First-principles data

Q: What does HSE06 hybrid DFT give for BaInGeH in P3m1, no. 156?
A: The volume is 23.9 Å³/atom.

Task: estimate the PET-OMAD-S (machine-learned potential) result for bismuth oxyselenide in I4/mmm, no. 139.
Answer: volume 18.2 Å³/atom
In the lab, it shows a volume of 18.49 Å³/atom (diffraction).

Q: What does SevenNet-0 (machine-learned potential) give for VNbMoP3 in R3 (+1.6% biaxial strain in the (0001) plane)?
A: The volume is 15.0 Å³/atom.

Q: What does MS-B86bl give for HgMg3STe3 in P3m1, no. 156?
A: The volume is 31.9 Å³/atom.

Task: estimate the r²SCAN+SOC result for MgAu3 in I4/mmm, no. 139.
Answer: volume 17.1 Å³/atom
Experimentally, MgAu3 (Cmcm) has a volume of 16.92 Å³/atom (diffraction).

Task: estimate the r2SCAN meta-GGA result for cubic dicalcium germanide.
Answer: volume 30.7 Å³/atom
In experiments on Ca2Ge (P63mc), the volume is 31.39 Å³/atom (diffraction).

Q: What does rVV10 give for AlSnTe3 in P-31m, no. 162?
A: The volume is 33.3 Å³/atom.

Task: estimate the r2SCAN meta-GGA result for Cs2HfI6 in Fm-3m.
Answer: volume 45.7 Å³/atom
Measurements on it find a volume of 43.46 Å³/atom (diffraction).